{"formula": "NiPd5In4", "sg": "C2/m", "xc": "r²SCAN", "remark": "doubtful", "density of states within about 0.2 eV of the Fermi level [states/eV per atom]": 0.387}
{"formula": "VSnPtS6", "sg": "P3m1, No. 156", "xc": "revTPSS", "net moment [μB per atom]": 0.12}
{"formula": "SnSSe", "sg": "P6_3mc, No. 186", "case": "under biaxial strain of +1% in the (0001) plane", "xc": "PET-OMat-S+D3(BJ) (machine-learned potential)", "remark": "without LO-TO splitting", "top optical phonon [cm⁻¹]": 316}
{"formula": "NaSrSnBiO6", "sg": "F-43m, No. 216", "xc": "MACE-MPA-0 (machine-learned potential)", "volume [Å³ per atom]": 14.3}
{"formula": "PdCu4Ni2", "sg": "P-1", "xc": "SCAN+rVV10", "calculated band gap [eV]": 0.00}
{"formula": "AgInTe2", "sg": "I-42d", "case": "+0.5% biaxial strain in the (100) plane", "xc": "r²SCAN", "volume [Å³ per atom]": 34.2, "lab value": "unstrained AgInTe2 (I-42d): volume 33.02 Å³/atom (diffraction)"}
{"formula": "TiSb", "sg": "P2_13, No. 198", "case": "same cell size and shape as ZrSb", "xc": "HSE", "Poisson's ratio (Hill average)": 0.276, "longitudinal speed of sound in a polycrystal [km/s]": 3.779, "transverse speed of sound in a polycrystal [km/s]": 2.104, "elastic Debye temperature [K]": 247.3}
{"formula": "FeAlPb", "sg": "I4mm, No. 107", "xc": "GGA-PBEsol", "remark": "doubtful: two programs disagree under PBEsol", "longitudinal speed of sound in a polycrystal [km/s]": 2.586, "transverse speed of sound in a polycrystal [km/s]": 1.520, "elastic Debye temperature [K]": 194.0}
{"formula": "Ti3MoAl2", "sg": "P-3m1, No. 164", "case": "+1.5% [0001] uniaxial strain", "xc": "PET-OMAD-S (machine-learned potential)", "energy relative to the unstrained cell [meV/atom]": 2.163, "uniaxial stress, positive in tension [GPa]": 2.972}
{"formula": "Zn2Y", "sg": "Fd-3m", "xc": "GGA-PBEsol", "calculated band gap [eV]": 0.00}
{"formula": "Mg2TiO4", "sg": "P-3m1", "xc": "SCAN", "hole mass (harmonic mean over directions) [m_e]": 2.585}
{"formula": "TiRuPd2Si5", "sg": "P3m1, No. 156", "xc": "GGA-PBEsol", "density of states within about 0.2 eV of the Fermi level [states/eV per atom]": 0.396}
{"formula": "Lu2Cr2C3", "sg": "C2/m", "case": "+0.8% biaxial strain in the (100) plane", "xc": "r²SCAN", "volume [Å³ per atom]": 12.8}
{"formula": "V6CoPd", "sg": "Pm-3, No. 200", "xc": "GGA-PBEsol", "energy of formation [eV per atom]": -0.17}
{"formula": "FeSi2", "sg": "Cmce", "case": "+3% biaxial strain in the (100) plane", "xc": "r²SCAN", "calculated smallest direct gap [eV]": 0.964, "lab value": "unstrained FeSi2 (β, Cmce): smallest direct gap 0.89 eV (85 K, optical measurements)"}
{"formula": "Mo2ZnC", "sg": "R-3m, No. 166", "xc": "mBEEF", "density of states within about 0.2 eV of the Fermi level [states/eV per atom]": 0.674, "mean Fermi velocity [10⁵ m/s]": 3.949}
{"formula": "FeCo2Ni", "sg": "I-4m2", "case": "-0.8% biaxial strain in the (001) plane", "xc": "GGA-PBEsol", "net moment [μB per atom]": 1.57}
{"formula": "Sc3Rh2Pt", "sg": "P4/mmm, No. 123", "case": "under biaxial strain of -3% in the (001) plane", "xc": "r²SCAN", "volume [Å³ per atom]": 16.6}
{"formula": "InAl2As3", "sg": "Cm", "case": "Imm2 order", "xc": "SCAN0", "median energy of the optical transitions [eV]": 5.789}
{"formula": "Pb4N2BrI", "sg": "R-3m, No. 166", "xc": "r²SCAN", "volume [Å³ per atom]": 24.9}
{"formula": "CaSn2Se3", "sg": "Immm", "xc": "r²SCAN", "hole mass (harmonic mean over directions) [m_e]": 0.143}
{"formula": "La2YNi9", "sg": "R-3m, No. 166", "xc": "OFR2", "density of states within about 0.4 eV of the Fermi level [states/eV per atom]": 0.982}
{"formula": "LaPdPtGe2", "sg": "C2", "xc": "r²SCAN", "remark": "doubtful: the cells may differ in a second way, such as a distortion that only some of them made, so their differences needn't come from the stated change", "energy relative to the I-4m2 order [meV/atom]": -1.610}
{"formula": "Nb3GaN", "sg": "Cmcm, No. 63", "xc": "PET-MAD-S 1.6 (machine-learned potential)", "shear modulus (Hill average) [GPa]": 96.27, "Young's modulus (Hill average) [GPa]": 247.7, "Poisson's ratio (Hill average)": 0.286, "longitudinal speed of sound in a polycrystal [km/s]": 6.208, "transverse speed of sound in a polycrystal [km/s]": 3.398, "elastic Debye temperature [K]": 463.2}
{"formula": "AgAuGeO2", "sg": "C2/c, No. 15", "xc": "GGA-PBEsol", "remark": "doubtful", "mean electron mass [electron masses]": 0.55}
{"formula": "Ta2MnNi", "sg": "P4/mmm, No. 123", "xc": "r²SCAN", "energy of formation [eV per atom]": -0.07}
{"formula": "FePd2Al3", "sg": "P4/mmm, No. 123", "xc": "GGA-PBEsol", "density [g/cm³]": 7.348, "mean distance to the nearest neighbour [Å]": 2.549, "lattice constant a [Å]": 2.893, "lattice constant c [Å]": 9.440, "mean distance from the Pd site to its 14 nearest neighbours [Å]": 2.797}
{"formula": "BeCu2SnSe4", "sg": "Fmm2, No. 42", "xc": "PET-OMat-S (machine-learned potential)", "volume [Å³ per atom]": 22.0}
{"formula": "CaCoO2", "sg": "P4/mmm, No. 123", "case": "at a pressure of 4 GPa", "xc": "AM05", "remark": "doubtful", "density of states within about 0.2 eV of the Fermi level [states/eV per atom]": 0.777, "mean Fermi velocity [10⁵ m/s]": 2.768}
{"formula": "Sr2NiO3I", "sg": "P4/nmm, No. 129", "xc": "HSE", "density of states within about 0.4 eV of the Fermi level [states/eV per atom]": 0.194, "spin polarisation near the Fermi level [%]": 52.69, "largest spin moment on one atom [μB]": 1.141}
{"formula": "C8H10N2", "sg": "P2_1/c, No. 14", "case": "at a pressure of 6 GPa", "xc": "HSE06+D3(BJ)", "volume [Å³ per atom]": 6.9, "lab value": "C8H10N2 (P21/c) at ambient pressure: volume 9.35 Å³/atom (295 K, diffraction)"}
{"formula": "RuCoCu2Al6", "sg": "P3m1", "xc": "HSE12", "density of states within about 0.2 eV of the Fermi level [states/eV per atom]": 0.245}